Calculated properties

With r2SCAN, we obtain for CoZn3O4 (Pm) a largest spin moment on one atom of 2.367 μB. With r2SCAN, we obtain for BaCa2Fe6O12 (P-6) a largest spin moment on one atom of 4.060 μB. With PBE+U, we obtain for Eu2Pd2Al (Fdd2) a largest spin moment on one atom of 6.750 μB. Calculations on Li4Ti3V2O12 (P-3) with PBE+U yield a largest spin moment on one atom of 1.000 μB. Calculations on rhombohedral Li2NiMn3O8 (#166) (-1% biaxial strain in the (0001) plane) with HSE06 (remark: not the ground state) yield a largest spin moment on one atom of 2.676 μB. Experimentally, LiNi0.5Mn1.5O4 (P4332) has an ordered moment of 2.8 μB (for Mn, at 5 K, by neutron diffraction, on a powder). Calculations on orthorhombic TlNiHfF7 (#63) with PBE+U yield a largest spin moment on one atom of 1.860 μB. With r2SCAN, we obtain for monoclinic Na4NiO3 (#9) a largest spin moment on one atom of 1.500 μB. Calculations on trigonal Mo2ReS6 (#156) (at 2 GPa) with r2SCAN+rVV10 (remark: doubtful) yield a largest spin moment on one atom of 0.756 μB.